Simulation summary

With WC, we obtain for Ag₂Mg (#71) (uniaxial strain ∥ [001]: -2.25%) a N(E) within ~0.2 eV of E_F of 0.288 states/eV per atom and a ⟨v_F⟩ of 12.45 10⁵ m/s.
Calculations on ordered Zr₀.₂₅Ti₀.₇₅Si (#6) ((100) biaxial strain, ε = -1.2%) with PET-MAD-S 1.6 (machine-learned potential) yield an E(ε) − E(0) of 4.210 meV/atom and a direction-averaged in-plane stress σ_ip (positive for tension) of -3.693 GPa.
With GFN1-xTB (tight binding), we obtain for Co₃IrSi₄ (#146) an average volume per atom of 12.4 Å³ per atom.
With rev-vdW-DF2, we obtain for BiGa₂I (#187) an a-axis length of 3.913 angstrom, a lattice constant c of 20.48 angstrom, a ρ_calc of 5.813 g/cc and an average nearest-neighbour interatomic distance of 2.803 angstrom.
Calculations on ordered CdS₀.₅Se₀.₅ (#186) (fixed Hg₂SSe cell) with SevenNet-l3i5 (machine-learned potential) (remark: without LO-TO splitting) yield a highest phonon wavenumber at q = 0 (without LO–TO splitting) of 256 cm-1.
Calculations on ScAg2In (Fm-3m) with revTPSS yield an average volume per atom of 18.7 Å³ per atom. Experimentally, ScAg2In (Fm-3m) has a volume of 18.97 Å³/atom (diffraction).
Calculations on CuRuTaTi (#216) with MACE-MPA-0 (machine-learned potential) yield a formation enthalpy of -0.20 eV/atom.
Calculations on TiNbV2N4 (P3m1) (-3% biaxial strain in the (0001) plane) with PBE yield a N(E) within ~0.2 eV of E_F of 0.494 states/eV per atom, an E(ε) − E(0) of 37.29 meV/atom and a direction-averaged in-plane stress σ_ip (positive for tension) of -19.17 GPa.
With HSE06@PBE, we obtain for GeSiN₂O (#8) (uniaxial strain ∥ [100]: -2%) a theoretical band gap of 4.96 eV.
With PBEsol, we obtain for Au4Ag5Sn3 (P3m1) (+1.2% biaxial strain in the (0001) plane) an ε_zz (z normal to the (0001) plane) of -1.023 %.
With LDA, we obtain for ordered CuCrP₀.₅As₀.₅ (#99) (shear strain of +3.6% between the [110] and [001] directions) a net magnetization of 0.03 μ_B/atom.
Calculations on silicon dioxide (#181) (uniaxial strain ∥ [1-100]: +1.5%) with non-SCC DFTB (tight binding) yield an E(ε) − E(0) of 1.135 meV/atom and a σ_uniaxial (tensile > 0) of 1.901 GPa.
With optB88-vdW, we obtain for NiAs-type manganese monoantimonide a theoretical band gap of 0.00 eV.
With PBE+U, we obtain for Na2MnInF7 (Ima2) a net magnetization of 0.00 μ_B/atom.
Calculations on ordered In₀.₅Ga₀.₂₅Al₀.₂₅P (#156) with MACE-MPA-0 (machine-learned potential) yield a formation enthalpy of -0.34 eV/atom.
With PBE, we obtain for H₄CoO₂BrCl (#8) (spin-polarized, FM) a maximum local spin moment of 2.547 μB.